DFT results

compound; space group; lab value; theory; result
CsKCo2O5; R-3m, #166; -; r2SCAN+U; E_form -1.21 eV atom⁻¹
V2O(PO4); I41/amd; -; r2SCAN+U; average volume per atom 11.3 Å³ per atom
YCo2Si2; I4/mmm; -; r²SCAN; calculated energy band gap 0.00 eV
ScMgAl; P-62m, #189; -; r²SCAN; calculated energy band gap 0.00 eV
NbXeBr5; P-1, #2; -; r2SCAN+rVV10; total magnetic moment per atom 0.00 Bohr magnetons per atom
TlCuZrS3; Cmcm, #63; -; GGA-PBE; "volumetric mass density 5.70 g/cm3; energy above the lowest-energy combination of other phases -22 meV atom⁻¹; cohesive energy per atom 4.50 eV atom⁻¹"
Ti4Re3Cu; Im-3m, #229; -; r²SCAN; calculated energy band gap 0.00 eV
Li6CaPb2; P-3m1, #164; -; r²SCAN; average volume per atom 20.0 Å³ per atom
ReOsB6; Imm2, #44; -; GGA-PBE; E_form -0.18 eV atom⁻¹
Cu3O4; P2_1/c, #14; -; HSE; "maximum magnetic moment on an individual atom 0.46 μ_B; volume magnetization μ0M 0.16 T"
SiHF3 (trifluorosilane); R3m, #160; -; HSE; calculated direct gap Eg^dir 10.32 eV
C14 Laves phase ThMn2; P6_3/mmc, #194; -; r²SCAN; K0 61 GPa
CsO2 (caesium superoxide); Fmmm, #69; CsO2 (I4/mmm): volume 24.55 Å³/atom (diffraction); r2SCAN+U; average volume per atom 24.0 Å³ per atom
Li2SrEuBi2; P-3m1, #164; -; r²SCAN; "G 27.7 GPa; elastic modulus (E) 65 GPa"
CaAl2Si2-type BaCd2As2; -; -; HSE; average volume per atom 27.7 Å³ per atom
K3Rh5Te10; C2/m, #12; -; HSE; calculated energy band gap 0.00 eV